DFT results

Formula	Symmetry	expt.	Functional	Calculated smallest valence-to-conduction band separation at the same k-point [eV]	Calculated band gap with SOC [eV]
In4BaSe7	Pmn21, #31	-	HSE06 hybrid DFT	2.08	2.03
PdS2	P21/c, #14	PdS2 (Pbca): band gap = 0.7 eV	HSE06 hybrid DFT	1.93	1.49